Computed values

formula, symmetry, system, theory, remark, result, experimental value
ordered Sn₀.₂Si₀.₈C, R3m, "Ge(Sn), 1 of 4 replaced", DFT (PBE), -, a-axis lattice constant 3.177 angstrom; lattice parameter c 39.13 angstrom; average distance from the impurity site to the 4 nearest atoms 1.963 angstrom; per-atom volume change ΔV/V_0 -1.731 %, -
SnPbSi₄C₃Ge₃, Cm, -, PET-OMat-S (machine-learned potential), doubtful: the cell and its end members may not have kept one structure, alloy formation enthalpy from the Cm parent compounds Sn₂Si₄C₃Ge₃ and Pb₂Si₄C₃Ge₃ 44.30 meV atom⁻¹, -
NiMoP2, P63/mmc, "(11-20) surface, 6.6 Å film", r2SCAN meta-GGA, -, work function φ 4.86 eV, -
orthorhombic magnesium silicon nitride, Pna2₁, -, HSE06 hybrid DFT, -, theoretical bandgap energy 5.38 eV, "band gap = 5.6 eV (wurtzite-type superstructure, orthorhombic, powder, X-ray absorption and emission spectroscopy)"
ordered In₀.₇₅Ga₀.₂₅Se, Pm, "freestanding sheet, 2L", PBE0@PBE, doubtful, VBM depth below vacuum 6.41 eV, -
Ru₅CuAl₆, Cmmm, "neutral V(Ru) (site 1 of 3), 24-site supercell", WC, -, electronic density of states near the Fermi level (within about 0.4 eV) 0.494 states/eV per atom, -
TaNbN2, P-6m2, "neutral Nb vacancy, 36-atom cell", DFT (PBEsol), -, average displacement of first-nearest-neighbor atoms away from the defect site 0.104 angstrom; maximum displacement of a host atom from its unrelaxed position 0.156 angstrom, -
delta-WN, P-6m2, "neutral N vacancy, 36-atom cell", DFT (PBE), -, average displacement of first-nearest-neighbor atoms away from the defect site -0.031 angstrom; maximum displacement of a host atom from its unrelaxed position 0.068 angstrom, -
lonsdaleite-type tin, -, "P(Sn), 1 of 36 replaced", DFT (PBEsol), -, substitution energy 0.67 eV, -
cristobalite-type germanium dioxide, P4₁2₁2, "neutral V(Ge), 24-site supercell", HSE06@PBE, doubtful, theoretical largest E_g near the Fermi energy 2.742 eV, "undoped GeO2 (rutile, P42/mnm): band gap = 4.6 eV (single crystal, spectroscopic ellipsometry)"
HfTaTe₄, P2/m, -, DFT-LDA, -, theoretical bandgap energy 0.00 eV, -
Ta3NbO10, Pm, "F substituting for O (site 8 of 10), 5% F", vdW-DF-cx, doubtful, total spin magnetic moment of the cell 0.002 Bohr magnetons; maximum atom-resolved spin moment 0.001 Bohr magnetons, -